Calculated properties

ZrPdAuSn in F-43m | DFT-r2SCAN | density 11.32 g/cm³ | mean distance to the nearest neighbour 2.902 Å | lattice constant a 6.702 Å | mean distance from the Au site to its 8 nearest neighbours 2.902 Å
ScRhGe in P-62m | DFT-r2SCAN | density 7.441 g/cm³ | mean distance to the nearest neighbour 2.613 Å | lattice constant a 6.663 Å | lattice constant c 3.840 Å | mean distance from the Rh site to its 12 nearest neighbours 2.841 Å; vs experimental value: a = 6.672, c = 3.794 Å
K2HfF4Br2 in C2/m | DFT-r2SCAN | density 3.398 g/cm³ | mean distance to the nearest neighbour 2.278 Å | lattice constant a 15.82 Å | lattice constant b 5.684 Å | lattice constant c 5.545 Å | β of the conventional cell 105.2 °
MgLu2O4 in Cmce | DFT-HSE06 | density 8.753 g/cm³ | mean distance to the nearest neighbour 2.033 Å | lattice constant a 5.338 Å | lattice constant b 11.34 Å | lattice constant c 5.492 Å | mean distance from the Lu site to its 8 nearest neighbours 2.485 Å
Sr3InO in Pm-3m, -2% (001) biaxial strain | DFT-r2SCAN | density 4.708 g/cm³ | mean distance to the nearest neighbour 2.784 Å | shortest distance from Sr to its first shell of neighbours 2.549 Å | longest distance from Sr to its first shell of neighbours 2.672 Å | strain normal to the (001) plane 2.748 %
Cu3Au-type TiIr3, -1% (001) biaxial strain | DFT-r2SCAN | density 18.34 g/cm³ | mean distance to the nearest neighbour 2.696 Å | shortest distance from Ti to its first shell of neighbours 2.696 Å | longest distance from Ti to its first shell of neighbours 2.723 Å | strain normal to the (001) plane 1.012 %
MgCrO2 in P4/mmm | DFT-r2SCAN (remark: not the ground state) | density 4.531 g/cm³ | mean distance to the nearest neighbour 2.133 Å | lattice constant a 3.050 Å | lattice constant c 4.265 Å | mean distance from the Cr site to its 6 nearest neighbours 2.149 Å
Nb3Ru4Mo in P4/mmm | DFT-r2SCAN | density 10.39 g/cm³ | mean distance to the nearest neighbour 2.711 Å | lattice constant a 3.249 Å | lattice constant c 11.79 Å | mean distance from the Ru site to its first shell of neighbours 2.839 Å
RuNi3Al4 in Im-3m | DFT-r2SCAN | density 6.573 g/cm³ | mean distance to the nearest neighbour 2.509 Å | lattice constant a 5.795 Å | mean distance from the Ru site to its 8 nearest neighbours 2.509 Å
ordered PbSe0.5Te0.5 in P-3m1 | DFT-r2SCAN | density 6.505 g/cm³ | mean distance to the nearest neighbour 3.081 Å | lattice constant a 5.354 Å | lattice constant c 12.77 Å | mean distance from the Pb site to its 4 nearest neighbours 3.089 Å
Be2ZnSe2Te in I-4m2 | DFT-r2SCAN | density 4.910 g/cm³ | mean distance to the nearest neighbour 2.335 Å | lattice constant a 3.882 Å | lattice constant c 16.56 Å | mean distance from the Be site to its 4 nearest neighbours 2.355 Å
AlFeB2O6 in R-3 | DFT-HSE06 (remark: not the ground state) | density 3.948 g/cm³ | mean distance to the nearest neighbour 1.495 Å | lattice constant a 4.540 Å | lattice constant c 14.17 Å | mean distance from the Al site to its 6 nearest neighbours 1.919 Å
Ta2CrFe in P4/mmm | DFT-r2SCAN | density 13.49 g/cm³ | mean distance to the nearest neighbour 2.657 Å | lattice constant a 3.073 Å | mean distance from the Fe site to its 8 nearest neighbours 2.656 Å
SrMnSnSb in Cmcm | DFT-r2SCAN | density 5.543 g/cm³ | mean distance to the nearest neighbour 2.903 Å | lattice constant a 4.784 Å | lattice constant b 18.16 Å | lattice constant c 5.284 Å | mean distance from Sr to its 17 nearest neighbours 3.831 Å
Mg4Zn3Ga in P4/mmm | DFT-r2SCAN | density 4.256 g/cm³ | mean distance to the nearest neighbour 2.834 Å | mean distance from the Zn site to its 8 nearest neighbours 2.825 Å
NiV in Pm-3m | DFT-r2SCAN | density 7.357 g/cm³ | mean distance to the nearest neighbour 2.524 Å | lattice constant a 2.914 Å | mean distance from the Ni site to its 8 nearest neighbours 2.524 Å
Hf4ZnGaO2 in P-6m2 | DFT-PBEsol | density 12.08 g/cm³ | mean distance to the nearest neighbour 2.389 Å | lattice constant a 3.187 Å | lattice constant c 13.76 Å | mean distance from the O site to its 6 nearest neighbours 2.244 Å
Zr2ZnN in R-3m | DFT-r2SCAN | density 6.760 g/cm³ | mean distance to the nearest neighbour 2.428 Å | lattice constant a 3.279 Å | lattice constant c 20.72 Å | mean distance from the Zr site to its 3 nearest neighbours 2.269 Å
Rb2CaBr2I2 in I4/mmm | DFT-HSE06 | density 3.434 g/cm³ | mean distance to the nearest neighbour 3.163 Å | lattice constant a 5.674 Å | lattice constant c 18.76 Å | mean distance from Br to its 2 nearest neighbours 2.837 Å
PbGe5 in P3m1 | DFT-r2SCAN | density 6.130 g/cm³ | mean distance to the nearest neighbour 2.502 Å | lattice constant a 4.161 Å | lattice constant c 10.31 Å | mean distance from the Pb site to its 4 nearest neighbours 2.665 Å
MgYPd4 in F-43m | DFT-PBEsol | density 8.599 g/cm³ | mean distance to the nearest neighbour 2.784 Å | lattice constant a 7.467 Å | mean distance from the Pd site to its 6 nearest neighbours 2.640 Å
Na2HgSiS2Se2 in Fmm2 | DFT-r2SCAN | density 3.922 g/cm³ | mean distance to the nearest neighbour 2.377 Å | lattice constant a 7.942 Å | lattice constant b 8.149 Å | lattice constant c 13.00 Å | mean distance from the Na site to its 4 nearest neighbours 2.773 Å
ZnCd2Te3 in P3m1 | DFT-r2SCAN | density 5.648 g/cm³ | mean distance to the nearest neighbour 2.743 Å | lattice constant a 4.526 Å | lattice constant c 22.31 Å | mean distance from the Zn site to its 4 nearest neighbours 2.707 Å
CaRu2SiGe in I4mm | DFT-r2SCAN | density 6.539 g/cm³ | mean distance to the nearest neighbour 2.539 Å | lattice constant a 4.220 Å | lattice constant c 9.783 Å | mean distance from the Ru site to its 4 nearest neighbours 2.393 Å